DFT results

PBEsol gives ordered ZnS0.75Te0.25 (Cm, monoclinic) a lattice constant a of 6.772 Å, a lattice constant b of 3.913 Å, a lattice constant c of 13.00 Å, a density of 4.753 g/cm³, a mean distance to the nearest neighbour of 2.348 Å and a mean distance from Te to its 4 nearest neighbours of 2.545 Å.
r2SCAN gives Cl substituting for O in La3YO6 (P-6m2) (1 in 18) a lattice constant a of 6.323 Å, a lattice constant c of 6.455 Å, a mean distance from the doped site to its 4 nearest neighbours of 2.899 Å and a change in volume per atom of 1.091 %.
r2SCAN predicts that As substituting for C (site 2 of 3) in GeSi5C5Sn (P3) (1 in 30) has a lattice constant a of 5.711 Å, a lattice constant c of 5.474 Å, a mean distance from the doped site to its 4 nearest neighbours of 2.267 Å and a change in volume per atom of 2.200 %.
r2SCAN gives Pt substituting for Ti in tetragonal SrTiO3 (I4/mcm) (1 in 8) a lattice constant a of 5.521 Å, a lattice constant c of 7.844 Å, a mean distance from the doped site to its 6 nearest neighbours of 1.991 Å and a change in volume per atom of 0.311 %.
r2SCAN gives B substituting for Si (site 1 of 4) in SnSi4C5 (P3m1) (1 in 16) a lattice constant a of 3.152 Å, a lattice constant c of 13.05 Å, a mean distance from the doped site to its 4 nearest neighbours of 1.813 Å and a change in volume per atom of -1.675 %.
r2SCAN gives Ta substituting for In in TlSe-type InGaTe2 (I4/mcm) (1 in 8) a lattice constant a of 8.230 Å and a lattice constant c of 6.919 Å.
r2SCAN gives Cu2MnGeS4 (Pmn2_1, orthorhombic) a lattice constant a of 7.570 Å, a lattice constant b of 6.465 Å and a lattice constant c of 6.217 Å. As measured, it has a = 7.616, b = 6.513, c = 6.23 Å (polycrystal, on the paper's own axes).
r2SCAN gives Ge-site As (AsGe) (site 1 of 3) in ordered Ge0.75Si0.25 (Pmma, orthorhombic) (1 in 24) a lattice constant a of 3.961 Å, a lattice constant b of 3.983 Å, a lattice constant c of 11.21 Å, a mean distance from the doped site to its 4 nearest neighbours of 2.499 Å and a change in volume per atom of 0.317 %.
r2SCAN gives Sb-site Sn (SnSb) (site 2 of 3) in Ba2YPd3Sb4 (C222, orthorhombic) (1 in 12) a lattice constant a of 6.692 Å, a lattice constant b of 6.699 Å, a lattice constant c of 11.88 Å, a mean distance from the doped site to its 4 nearest neighbours of 2.720 Å and a change in volume per atom of -0.138 %.
PBEsol gives Gd3SbO3 (C2/m, monoclinic) (remark: not the ground state) a lattice constant a of 13.19 Å, a lattice constant b of 3.865 Å, a lattice constant c of 11.77 Å and a β of the conventional cell of 118.7 °. Experimentally, it has a = 13.272, b = 3.897, c = 11.878 Å (293 K, X-ray diffraction, on the paper's own axes).
r2SCAN predicts that RbKPtTe2 (Imm2, orthorhombic) has a lattice constant a of 4.004 Å, a lattice constant b of 8.079 Å, a lattice constant c of 10.55 Å, a density of 5.593 g/cm³, a mean distance to the nearest neighbour of 3.026 Å and a shortest distance between two atoms of 2.659 Å.
r2SCAN gives Pt-site Ag (AgPt) in Ru3PtPd2Si3 (Pm, monoclinic) (1 in 4) a lattice constant a of 6.108 Å, a lattice constant b of 3.762 Å, a lattice constant c of 6.127 Å, a mean distance from the doped site to its 12 nearest neighbours of 2.754 Å and a change in volume per atom of 0.441 %.